r²SCAN gives In3Se in Imm2 a lattice constant a of 4.113 Å, a b-axis lattice constant of 11.34 Å, a c of 4.703 Å, a theoretical density of 6.413 g/cc, a nearest-neighbor distance averaged over all atoms of 2.847 Å and a minimum nearest-neighbour distance for In of 2.846 Å. r²SCAN gives orthorhombic Ge2 Ni3 Si1 Ti3 in Imm2 a volume of 14.6 Å³ per atom. r²SCAN predicts that monoclinic In2 K1 O2 Tl1 in Cm (at 4 GPa) has a longest Tl bond length in the first coordination shell of 3.663 Å and a ΔV/V0 of -11.35 %. HSE gives tetragonal Al5 Rh1 Zr1 in P4/mmm (-2.4% biaxial strain in the (100) plane, other dimensions held) an average DOS within approximately ±0.2 eV of the Fermi level of 0.228 states/eV per atom. HISS gives monoclinic Mo1 Se8 Ti2 Zr1 in C2/m (+1.5% biaxial strain in the (100) plane) a calculated band-gap energy of 0.00 eV. r2SCAN+D3(BJ) gives monoclinic Ga1 Sb1 Se2 Te1 in Cm an average distance from the Sb site to its 6 nearest neighbors of 2.925 Å. DFT-LDA predicts that monoclinic Li3 O4 V1 in P2/c has a calculated lowest direct band-gap energy E_dir of 2.377 eV. In experiments on Li3 O4 V1 (Pmn21), the optical gap is 3.87 eV (single crystal, UV-visible transmission edge). GGA-PBEsol gives tetragonal Ge2 Mn2 Tm1 in I4/mmm (+3% biaxial strain in the (110) plane, other dimensions held) a nearest-neighbor distance averaged over all atoms of 2.552 Å, a shortest Mn–X distance (X in the first shell) of 2.427 Å and a longest Mn bond length in the first coordination shell of 2.427 Å. evGW0@r2SCAN predicts that monoclinic Ba1 F1 S2 Sb1 in P2₁/c has a calculated lowest direct band-gap energy E_dir of 3.373 eV. sX-LDA gives Na4Al4As3P in P1 a calculated lowest direct band-gap energy E_dir of 0.923 eV. r2SCAN+rVV10 predicts that trigonal Hf1 S8 Se2 Sn4 in P3m1 has a volume of 23.5 Å³ per atom. r2SCAN+D3(BJ) predicts that monoclinic C2 N4 O4 Te3 in C2/c (+1% uniaxial strain along [100]) has a calculated lowest direct band-gap energy E_dir of 0.738 eV. GGA-PBEsol predicts that rhombohedral Cd1 O4 U1 in R-3m (+1.5% biaxial strain in the (0001) plane) has a volume of 12.5 Å³ per atom. In the lab, unstrained Cd1 O4 U1 (Cmmm) shows a volume of 14.09 Å³/atom (diffraction). GGA-PBEsol predicts that tetragonal Al4 Fe1 Mn3 in P4/mmm (-4.5% uniaxial strain along [001]) has an average Poisson strain of 1.952 %. OFR2 predicts that hexagonal C1 Hf2 Te1 in P6₃/mmc has an average DOS within approximately ±0.2 eV of the Fermi level of 0.205 states/eV per atom. GGA-PBEsol gives monoclinic O4 Ta1 Tl1 in P2/c a calculated lowest direct band-gap energy E_dir of 2.463 eV. GGA-PBEsol predicts that rhombohedral F6 Ge1 Mo1 in R-3 has a lowest optical phonon frequency at Γ (imaginary shown as negative) of 72.72 cm⁻¹. PET-MAD-S 1.6 (machine-learned potential) predicts that orthorhombic Ag4 Ca1 P2 in Cmmm has a modulus of rigidity (Hill average) of 23.87 GPa, an E_VRH of 64.89 GPa, a VRH Poisson's ratio of 0.359, a polycrystalline longitudinal sound velocity of 3.984 km s⁻¹, an isotropic aggregate VS of 1.868 km s⁻¹ and an elastic-constant Debye temperature TD of 236.7 K. rVV10 predicts that triclinic C₆H₄F₈N₂O₆ in P-1 (remark: doubtful) has an electron band mass of 7.63 m0. r²SCAN gives cubic Ga1 Rh1 V6 in Pm-3 (-2.25% biaxial strain in the (110) plane, other dimensions held) a nearest-neighbor distance averaged over all atoms of 2.390 Å, a shortest Ga–X distance (X in the first shell) of 2.609 Å and a longest Ga bond length in the first coordination shell of 2.646 Å. EAM (force field) gives cubic Al7 Ti1 in Fm-3m (-1% biaxial strain in the (001) plane) a strain-induced change in total energy of 1.487 meV/atom and a ⟨σ∥⟩ (tension positive) of -1.471 GPa. GGA-PBEsol gives BaYAgTe3 in Cmcm a bulk modulus B of 40 GPa. r2SCAN+rVV10+SOC predicts that tetragonal Ca1 Ir2 Pb7 in I4/mmm has a volume of 25.7 Å³ per atom. r²SCAN gives tetragonal La1 Nb1 O4 in I4₁/amd a theoretical density of 4.971 g/cc, a nearest-neighbor distance averaged over all atoms of 1.948 Å, a lattice constant a of 7.580 Å, a c of 6.880 Å and an average distance from the La site to its 8 nearest neighbors of 2.540 Å. Measurements on La1 Nb1 O4 (monoclinic, C2/c) find a density of 5.906 g/cm³ (powder, X-ray density, XRD unit cell).